First-principles data

Sn4Se3S5 in Cm; PBE+D3(BJ); calculated lowest direct bandgap 1.027 eV [lab value: SnS1.25Se0.75 (alloy, P-3m1): optical gap 1.71 eV (300 K, piezoreflectance)]
Cs2HgS2 in Pbam, -2.4% biaxial strain parallel to (010); DFT (PBEsol); a 7.728 Å; unit-cell edge length b 10.35 Å; lattice constant c 4.415 Å; density ρ 4.990 g cm⁻³; mean distance to the closest neighbouring atom 2.785 Å; minimum distance from Cs to its nearest neighbors 3.503 Å